Computed values

| Formula | Symmetry | System | Functional | Remark | Result | lab value |
|---|---|---|---|---|---|---|
| LaInSe3 | No. 11 | lattice parameters set to YInSe3 values | PBEsol | - | theoretical direct band gap 1.620 eV | - |
| LaCo2SnSi | No. 107 | - | r²SCAN | - | cell volume per atom 18.2 Å^3/atom | - |
| Ta2NbRu6Pt3 | C2/m | at 6 GPa | WC | - | electronic DOS in a window of about ±0.4 eV centered on the Fermi energy 0.722 states/eV per atom | - |
| InGaAl2Sb4 | No. 156 | - | HISS | - | theoretical direct band gap 0.831 eV | - |
| fluorite-type platinum dialuminide | No. 225 | shear strain of +1.12% between the [001] and [110] directions | PBEsol | - | wavenumber of the lowest-lying optical phonon at the Brillouin zone centre (negative if imaginary) 236.1 cm-1 | - |
| Ti2NiAu | No. 99 | - | r²SCAN | without LO-TO splitting | highest optical phonon frequency at Γ 300 cm-1 | - |
| Heusler GdCu2In | - | - | PET-OMat-S (machine-learned potential) | - | wavenumber of the lowest-lying optical phonon at the Brillouin zone centre (negative if imaginary) 99.34 cm-1 | - |
| V3S5Se | No. 156 | lattice parameters set to Mo3S5Se values | r²SCAN+D3(BJ) | - | electronic DOS in a window of about ±0.2 eV centered on the Fermi energy 0.215 states/eV per atom; DOS spin polarization near EF -70.93 %; maximum local spin moment 0.975 μ_B | - |
| NaFeO6Br | No. 149 | - | PBEsol+SOC | - | maximum local spin moment 1.663 μ_B; maximum on-site orbital magnetic moment (absolute value) 0.005 μ_B | - |
| SnGeSTe | No. 160 | - | PBEsol | - | cell volume per atom 25.0 Å^3/atom | - |
| PdNb2S4Se2 | No. 12 | - | HSE06+D3(BJ) | - | theoretical band gap Eg 0.00 eV | - |
| CdMg2Te3 | No. 9 | - | r²SCAN | - | maximum phonon frequency at Γ (simulation cell) 263.7 cm-1 | - |
| In5As4Sb | No. 119 | uniaxial ε_[001] = +2.4%, ε⊥ = 0 | HISS+SOC | - | theoretical direct band gap 0.224 eV; energy difference ΔE with respect to the unstrained lattice 4.910 meV atom⁻¹; uniaxial stress (tension positive) 2.175 GPa | - |
| RuAlCl6 | No. 166 | ε_[0001] = -1%, uniaxial | sX-LDA | not the ground state | maximum local spin moment 0.976 μ_B | - |
| iron diboride | No. 166 | - | PBEsol | - | electronic DOS in a window of about ±0.2 eV centered on the Fermi energy 0.561 states/eV per atom | - |
| AlPd2Cu | No. 225 | - | HSE06 | - | ΔEf -0.77 eV/atom | - |
| FrPdH2 | Cmcm | - | SCAN | - | electronic DOS in a window of about ±0.4 eV centered on the Fermi energy 0.124 states/eV per atom | - |
| Ni2CuAl3 | No. 65 | at a pressure of 10 GPa | EAM (force field) | - | wavenumber of the lowest-lying optical phonon at the Brillouin zone centre (negative if imaginary) 55.99 cm-1 | - |
| Zr3Cu3SiGe2 | No. 189 | - | r²SCAN | - | ΔEf -0.60 eV/atom | - |
| K2InBr5 | No. 5 | - | HSE06 | - | theoretical band gap Eg 3.92 eV | - |
| RbAu3Si | No. 160 | - | PBE0 | - | cell volume per atom 23.6 Å^3/atom | - |
| orthorhombic BeSiN2 | Pna21 | +0.8% biaxial strain in the (001) plane | PET-OMat-S (machine-learned potential) | - | cell volume per atom 8.6 Å^3/atom | unstrained BeSiN2 (Pna21): volume = 8.36 Å³/atom (diffraction) |
| ScGeNO2 | No. 74 | - | PBEsol | - | theoretical direct band gap 1.159 eV | - |
| ZnHg6Te7 | No. 160 | - | PBEsol | - | elastic modulus C44 13.14 GPa; isotropic Poisson ratio (VRH) 0.345; longitudinal sound velocity vl (polycrystalline) 2.858 km/s; aggregate shear-wave velocity VS 1.390 km/s; θD from the mean sound velocity 144.2 K | - |
| Ge3Sn2SeTe4 | No. 107 | - | PET-OMAD-S (machine-learned potential) | without LO-TO splitting | highest optical phonon frequency at Γ 160 cm-1 | - |
| Ru5Rh | No. 189 | - | PET-MAD-S 1.6 (machine-learned potential) | - | cell volume per atom 13.6 Å^3/atom | - |
| NaCl-type indium monoselenide | - | ε_[001] = +3%, uniaxial | PBEsol | - | cell volume per atom 24.7 Å^3/atom | - |
| In3N2P | I-4m2 | - | PBEsol | - | electronic DOS in a window of about ±0.2 eV centered on the Fermi energy 0.141 states/eV per atom | - |
| ScBiO4 | P2/c | - | r²SCAN | - | maximum phonon frequency at Γ (simulation cell) 673.5 cm-1 | - |
| inverse Heusler Fe2NiGa | - | - | r²SCAN-L | - | magnetization M 1.25 Bohr magnetons per atom | saturation moment per atom = 1.222 μB (inverse Heusler, Hg2CuTi type, SQUID magnetometry) |
| Be4Te3Se | No. 38 | +1% isotropic strain within the (010) plane | HISS | - | theoretical band gap Eg 2.74 eV | - |
| MgZnCd5Te7 | No. 8 | - | PET-OMat-S (machine-learned potential) | - | θD from the mean sound velocity 165.2 K | - |